Task: estimate the DFT-r2SCAN result for MgCu2-type ZrZn₂.
Answer: atomic volume 17 A^3/atom
As measured, it has a volume of 16.86 Å³/atom (diffraction).

Q: What does PBE+D3 give for dioptase (CuSiO₃·H₂O)?
A: The lattice parameter a is 14.648 Å and the cell parameter along the c axis is 7.788 Å.
As measured, CuSiO3·H2O (R-3) has a = 14.61, c = 7.8 Å (dioptase (phenacite type)).

Q: What does DFT-r2SCAN give for Heusler Co2MnSi (Fm-3m)?
A: The net magnetic moment μ is 1.2 μB/atom.
Measurements on it find a saturation moment per atom of 1.27 μB (ground state).

Q: What does r2SCAN+D3 give for rubidium calcium trifluoride (RbCaF₃) (Pm3̄m)?
A: The shear modulus of a randomly oriented polycrystal is 30.5 GPa, the isotropic modulus of elasticity E is 77.6 GPa, the Poisson coefficient ν in the isotropic approximation is 0.272, the elastic stiffness constant C11 is 126 GPa, the elastic stiffness constant C12 is 22.1 GPa and the elastic stiffness constant C13 is 22.1 GPa.
As measured, it has a shear modulus of 27.28 GPa (cubic perovskite, 298 K, Hill average of measured single-crystal elastic constants, ultrasonic pulse) and a Poisson's ratio of 0.27 (perovskite, 298 K, Hill average of measured single-crystal constants, ultrasonic pulse).

Task: estimate the BEEF-vdW result for CsCl-type LuPd (Pm-3m).
Answer: lattice parameter a 3.469 Å
In experiments on it, a = 3.415 Å (diffraction).

Q: What does DFT-PBE give for RbSn₂Br₅ (I4/mcm)?
A: The lattice parameter a is 8.548 Å and the cell parameter along the c axis is 15.481 Å.
Experimentally, it has a = 8.433, c = 14.735 Å (tetragonal, (NH4)Pb2Br5 type, 295 K, neutron powder diffraction).

Q: What does r2SCAN with independent particles and HSE06's gap, where absorption reaches 1 per μm give for CsGeB₃O₇ (Pna2₁) (single point on the r2SCAN geometry)?
A: The calculated optical (excitonic) gap is 7.31 eV.
Experiment gives it a band gap of 5.76 eV.

Task: estimate the B3LYP result for Tl₂Hg₃Te₄ (C2/c) (remark: it relaxed far from the starting structure).
Answer: E_f -0.3 eV per atom

Task: estimate the DFT-PBE result for Cu3PS4 (Pmn21).
Answer: E_f -0.3 eV per atom

Task: estimate the DD-RSH-CAM with spin-orbit coupling result for crocoite (lead(II) chromate) (single point on the r2SCAN geometry).
Answer: calculated E_gap 3.7 eV
Experimentally, it has a band gap of 2.3 eV.

Q: What does r2SCAN0 give for BaGd₂ZnO₅ (Pnma)?
A: The E_f is -3.1 eV per atom.

Q: What does r2SCANh give for La₅Ge₃ (P6₃/mcm)?
A: The lattice parameter a is 9.030 Å and the cell parameter along the c axis is 6.958 Å.
In experiments on it, a = 8.96, c = 6.8 Å (hexagonal).

Task: estimate the vdW-DF-cx result for RbAuI3 (C2/m).
Answer: atomic volume 39 A^3/atom
Experimentally, it has a volume of 40.85 Å³/atom (295 K, diffraction).

Q: What does DFT-HSE06 give for molybdenum(III) sulfide (Mo₂S₃) (P2₁/m)?
A: The lattice parameter a is 6.104 Å, the b-axis length is 3.165 Å, the cell parameter along the c axis is 8.641 Å and the β is 102.60 °.

Task: estimate the BEEF-vdW result for vanadium trichloride (VCl₃) (R3̄).
Answer: E_f -1.4 eV per atom
In experiments on it, the formation enthalpy is -137 kcal/mol (298 K).

Task: estimate the r2SCAN0 result for chalcopyrite lithium gallium ditelluride (geometry from r2SCAN plus rVV10 nonlocal correlation).
Answer: calculated E_gap 3.3 eV
In the lab, it shows a band gap of 2.41 eV (chalcopyrite, single crystal, 298 K).

Q: What does DFT-HSE06 give for CsLaP4O12 (P21)?
A: The atomic volume is 17 A^3/atom.
Measurements on CsLaP4O12 (P21) find a volume of 16.23 Å³/atom (293 K, diffraction).

Q: What does DFT-r2SCAN give for Co₂TiGa (Fm3̄m)?
A: The m_spin(Co) is 1.17 μB.

Task: estimate the diffusion Monte Carlo result for SbO2 (Pna21) (on the r2SCAN structure).
Answer: cohesive energy (Ec) 4.33 eV per atom
Experiment gives SbO2 (phase not stated) a cohesive energy of 4.1853 eV per atom (0 K).

Q: What does r2SCAN+D3 give for strontium monoaluminate (SrAl₂O₄) (P2₁)?
A: The atomic volume is 14 A^3/atom.
Measurements on it find a volume of 13.71 Å³/atom (diffraction).

Q: What does HSE06+D3 give for cubic perovskite europium(II) titanate?
A: The ion-clamped dielectric constant is 7.18.
As measured, EuTiO3 (Pm-3m) has an electronic permittivity of 5.88 (perovskite, ceramic, 300 K, infrared reflectivity above phonon frequencies).

Q: What does vdW-DF-cx give for Sc₂Co (I4/mcm)?
A: The m_spin(Sc) is 0.00 μB and the m_spin(Co) is 0.00 μB.

Q: What does revTPSS give for neodymium(III) phosphate (NdPO₄) (P2₁/c)?
A: The E_f is -3.0 eV per atom.
In the lab, it shows a formation enthalpy of -1965 kJ/mol (monazite, powder, 298.15 K, high temperature drop solution calorimetry).

Task: estimate the MS2 result for θ-Fe₄Al₁₃.
Answer: atomic volume 14 A^3/atom